First-principles data

Measurements on unstrained AuSn4 (Aea2) find a volume of 24.84 Å³/atom (diffraction). With DFT (PBEsol), we obtain for eta-AuSn4 (Ccce) (-1.6% biaxial strain in the (010) plane) a volume per atom of 24.6 Å³/atom.
Calculations on RhIr2 (I4/mmm) (on the lattice of RhCu2) with DFT (PBEsol) yield an electrical resistivity at 300 K of 2.9 μΩ·cm.
When BaSe3 (P-421m) is measured, the smallest direct gap is 1.7 eV (powder, optical absorption edge). Calculations on BaSe3 (P-421m) with PBE0 yield a calculated minimum direct band gap of 2.719 eV.
With DFT (LDA), we obtain for In4GeO8 (C2/m) a conduction-band effective mass of 0.21 m_e.
With DFT (PBEsol), we obtain for In4Al3P6Bi (Cm) (remark: without LO-TO splitting) a highest-frequency Γ mode without LO–TO splitting of 426 cm⁻¹.
Calculations on Ba2InO3F (P4/nmm) with DFT (r2SCAN) yield a volume per atom of 17.4 Å³/atom.
With DD-RSH-CAM, we obtain for MgZrIrGa (F-43m) a calculated minimum direct band gap of 1.621 eV.
With rVV10, we obtain for Hf3ZrSe8 (P-3m1) a volume per atom of 25.9 Å³/atom.
Experimentally, HfIr (phase not stated) has a formation enthalpy of -196.1 kJ/mol, or -1.016 eV/atom (crystal structure not reported). With DFT (r2SCAN), we obtain for HfIr (P4/mmm) a heat of formation of -0.95 eV/atom.
With PET-OMat-S+D3(BJ) (machine-learned potential), we obtain for LiTaOsGe (F-43m) (remark: without LO-TO splitting) a highest-frequency Γ mode without LO–TO splitting of 431 cm⁻¹.
Calculations on Zn2Mg2SeTe3 (R3m) (+2% uniaxial strain along [11-20]) with DFT (r2SCAN) yield a min. optical phonon freq. at Γ (imag. as negative) of 31.91 cm⁻¹.
With BLYP, we obtain for Mn2SiMoC4 (P3m1) a calculated band gap of 0.00 eV.
Calculations on Ba2Ga2TaNbO10 (P-1) with vdW-DF-cx yield a direction-averaged hole mass m_h (harmonic mean) of 2.386 m_e.
Experimentally, unstrained ZrC (Fm-3m) has a volume of 12.98 Å³/atom (298 K, diffraction). With DFT (PBEsol), we obtain for rock-salt ZrC (Fm-3m) (+1.5% biaxial strain in the (110) plane) a volume per atom of 13.0 Å³/atom.
Calculations on Zr2Sb (P4/nmm) with DFT (r2SCAN) yield a length of lattice vector a of 4.092 Å, a c-axis lattice parameter of 8.115 Å, a volumetric mass density of 7.436 g/cm3, an average nearest-neighbour interatomic distance of 2.926 Å and an average distance between Zr and its 5 nearest neighbours of 2.949 Å.
Calculations on MgCdZn3O5 (Imm2) with SevenNet-l3i5 (machine-learned potential) yield a heat of formation of -1.57 eV/atom.